## high cristobalite (SiO₂), +2.4% uniaxial strain along [111], other dimensions held
DFT (LDA) results
remark: without LO-TO splitting
highest zone-center phonon frequency: 1148 cm⁻¹
experimental value: unstrained SiO2 (P42/mnm): highest zone-centre phonon = 966.2 cm⁻¹ (Raman)

## Al₂ZnO₄ spinel
DFT (PBE) results
remark: without LO-TO splitting
highest zone-center phonon frequency: 739 cm⁻¹
experimental value: highest zone-centre phonon = 758 cm⁻¹ (single crystal, Raman)

## orthorhombic SnPbS₂ (Pmm2)
CHGNet 0.3.0 (machine-learned potential) results
remark: doubtful; without LO-TO splitting
highest zone-center phonon frequency: 110 cm⁻¹

## Mn2CoO3 (P-3m1)
rigid-ion Morse (force field) results
remark: doubtful: it relaxed to a cell whose proportions differ from the given one's by over 8%; without LO-TO splitting
highest zone-center phonon frequency: 630 cm⁻¹